Computed values

| compound | symmetry | system | method | remark | computed VBM–CBM gap [eV] | measured |
|---|---|---|---|---|---|---|
| TaRuO4 | #65 | - | PBE | - | 0.00 | - |
| ordered MoSe1.5Te0.5 | #187 | P3m1 order with 15% unlike pairs | HSE06@PBE | - | 0.76 | MoSe1.5Te0.5 (alloy, P63/mmc): optical gap = 1.42 eV (1 layer, photoluminescence peak) |
| Li2Nb4O11 | #12 | at 12 GPa | rev-vdW-DF2 | - | 2.43 | - |
| RbSn2AsBr2 | #187 | on the lattice of RbPb2AsBr2 | PBEsol | - | 0.00 | - |
| AlCu | R-3m | -3% biaxial strain in the (0001) plane, other dimensions held | PBEsol | - | 0.00 | unstrained AlCu (body-centered orthorhombic): band gap = 0 eV (metallic, no gap) |
| ZnSiN2 | #156 | - | PBE | - | 0.66 | - |
| Ca5CdO6 | #8 | -1.5% uniaxial strain along [100] | PBE0+D4 | - | 4.51 | - |
| Na2KSe3 | Amm2 | on the lattice of Na2KS3 | PBE+D3(BJ) | - | 0.00 | - |
| Nb4CN3 | #65 | - | AM05 | - | 0.00 | - |
| In2GaAlO6 | #146 | +1% biaxial strain in the (0001) plane | PW91 | - | 2.06 | - |
| Nb2CN | #25 | - | BLYP | - | 0.00 | - |
| ordered Sn0.5Ge0.5O2 | #65 | -0.75% uniaxial strain along [010] | HSE06@PBE | - | 2.38 | - |
| Zn3S2Se | #156 | -1.2% biaxial strain in the (11-20) plane | GW (G0W0 from PBEsol) | - | 2.33 | - |
| Sr2ZrPbO6 | P4/mmm | - | HSE06@PBE | - | 3.23 | - |
| GaCdInO4 | #160 | - | r²SCAN0 | - | 3.28 | - |
| GaAlB2N4 | #38 | +1% uniaxial strain along [100] | HSE06@PBE | - | 4.52 | - |
| ZrGeO4 | #166 | +3.6% shear strain between [1-100] and [0001] | PBEsol | - | 4.58 | - |
| SnZnSSe | Pmc21 | - | rVV10 | - | 0.00 | - |
| Hf2Rh | #140 | - | BLYP | - | 0.00 | Hf2Rh (Ti2Ni type, Fd-3m): band gap = 0 eV (a metal, no gap) |
| Al2PAs | R3m | -2.4% biaxial strain in the (11-20) plane | PBE+D3(BJ) | - | 1.01 | - |
| PdAl | #62 | - | PBEsol | doubtful: it relaxed to a cell whose proportions differ from the given one's by over 8% | 0.00 | - |
| rock-salt LiCl | Fm-3m | at 6 GPa | HSE06 | - | 8.61 | LiCl (NaCl structure, Fm-3m) at ambient pressure: band gap = 9.4 eV |
| AgCu2In | #65 | on the lattice of AgCu2Al | WC | - | 0.00 | - |
| Cs2LiGaH4F2 | #12 | -1% uniaxial strain along [001] | LDA | - | 2.27 | - |
| NaYSeTe | #160 | on the lattice of NaBiSeTe | PBEsol | - | 1.38 | - |
| W2MoO9 | #65 | +0.8% biaxial strain in the (001) plane | PBEsol | - | 0.23 | - |
| ordered In0.5Ga0.5As | #39 | -0.5% uniaxial strain along [001] | revPBE | - | 0.00 | In0.5Ga0.5As (alloy): band gap = 0.8 eV (polycrystal, 100 K, direct, n = 5e16 to 2.5e18 cm-3, photoconductivity) |
| Rb6BiAs | #123 | - | HSE06+D3(BJ) | - | 0.50 | - |
| Ta3Si5 | #47 | on the lattice of Ta3Ge5 | PBEsol | - | 0.00 | - |
| Sb2Se2Te | #166 | +2% biaxial strain in the (0001) plane | r²SCAN+rVV10 | - | 0.46 | - |
| w-BN | - | +3% uniaxial strain along [11-20] | GW (G0W0 from PBE) | - | 6.78 | unstrained BN (h-BN, P63/mmc): band gap = 6.1 eV |
| ScInO3 | #161 | -0.5% biaxial strain in the (10-10) plane | HSEsol | - | 4.36 | - |